Calculated properties

orthorhombic Y3O3BrCl2 (space group Pmmn) was studied in r²SCAN, where its formation energy from the elements equals -3.35 eV/atom.

Within r2SCAN+rVV10, hexagonal PtRbP (space group P6_3/mmc) is found to have a net magnetization of 0.00 μB per atom.

Within r2SCAN+rVV10, NaCdBr3 (space group R-3) is found to have a cell volume per atom of 28.4 A^3/atom.

Within HSEsol, stibnite Sb2S3 (space group Pnma) is found to have a net magnetization of 0.00 μB per atom.

Within r²SCAN, ScNbO4 (space group P4/nbm) is found to have a net magnetization of 0.00 μB per atom.

Within r2SCAN+U, tetragonal perovskite strontium hafnate is found to have a calculated E_g (direct) of 4.73 eV. In experiments on SrHfO3 (Pnma), the band gap is 6.1 eV (film, spectroscopic ellipsometry).

Within r2SCAN+rVV10, monoclinic Ni2BaGe2 (space group C2/m) is found to have a formation energy from the elements of -0.52 eV/atom.

orthorhombic Sn3Se4 (space group Cmc2_1) was studied in GGA-PBE, where its theoretical density equals 5.33 g/cm³, its decomposition energy (negative if stable) equals 19 meV atom⁻¹ and its E_coh equals 3.23 eV/atom.

Within r2SCAN+D4, trigonal Ti2PTe2 (space group P-3m1) is found to have a formation energy from the elements of -1.05 eV/atom.

rhombohedral TaLaSr2O6 (space group R-3) was studied in HSE, where its cell volume per atom equals 15.2 A^3/atom.

Within r2SCAN with independent particles and G0W0's gap, at 589 nm, rock-salt BaO (space group Fm-3m) (gap: G0W0, wavelength: 589, thickness: 500) is found to have a n at 589 nm (for ħω < direct E_g) of 1.92 and a Δn at 589 nm (for hν < direct E_g) of 0.000.

trigonal Au3KPo2 (space group P-3m1) was studied in HSE, where its calculated band-gap energy equals 1.10 eV.

Within r²SCAN, orthorhombic Pt3HgO4 (space group Cmmm) is found to have a theoretical density of 12.65 g/cm³, a decomposition energy (negative if stable) of 81 meV atom⁻¹ and an E_coh of 4.06 eV/atom.

LiNpO4 (space group Cmmm) was studied in r²SCAN, where its theoretical density equals 7.04 g/cm³ and its E_coh equals 5.45 eV/atom.

Within HSE, rhombohedral GdOF (gadolinium oxyfluoride) (space group R-3m) is found to have a calculated band-gap energy of 6.37 eV.

tetragonal RuCaSi (space group P4/nmm) was studied in r²SCAN, where its cell volume per atom equals 20.0 A^3/atom.